Calculated properties

In experiments on Ag3P11 (Cm), the volume is 20.31 Å³/atom (diffraction). Within DFT-PBE, Ag₃P₁₁ in Cm, monoclinic is found to have a cell volume per atom of 20.9 Å3/atom.

Rb2InGaH4 in Amm2 was studied in DFT-r2SCAN, where its cell volume per atom equals 21.9 Å3/atom.

Within r2SCAN+rVV10, Rb₂AgRhCl₆ in Fm-3m, cubic is found to have a cell volume per atom of 24.7 Å3/atom.

Within r2SCAN+U, Tl₂MnPdF₆ in I4/mmm, tetragonal is found to have a cell volume per atom of 16.3 Å3/atom.